Simulation summary

tetragonal calcium tungstate in I41/a, on the r2SCAN structure by r2SCAN with independent particles and HSE06's gap → optical dielectric constant 3.91; vs measured: electronic permittivity = 3.75 (scheelite, along c)
Y-211 (Y211), on the r2SCAN+D3 structure by HSE06 (remark: on the structure from r²SCAN+D3) → optical dielectric constant 4.19
β-gallium(II) sulfide in P63/mmc by BLYP (remark: it relaxed far from the starting structure) → optical dielectric constant 3.77; vs measured: electronic permittivity = 5.3 (hexagonal, along c)
gallium arsenide by LDA → optical dielectric constant 14.0; vs measured: electronic permittivity = 10.9 (used at 9-11 um)
YAlO3 in Pnma by HSE06+D3 → optical dielectric constant 3.71; vs measured: electronic permittivity = 3.7 (orthorhombic distorted perovskite (Pbnm), single crystal, along c, 300 K, spectroscopic ellipsometry)
ZnWO4 in P2/c by r2SCAN0 → optical dielectric constant 4.28
chalcostibite copper antimony disulfide by PBEsol → optical dielectric constant 15.5
orthorhombic magnesium orthoborate in Pnnm, on the r2SCAN+rVV10 structure by r2SCAN → optical dielectric constant 2.75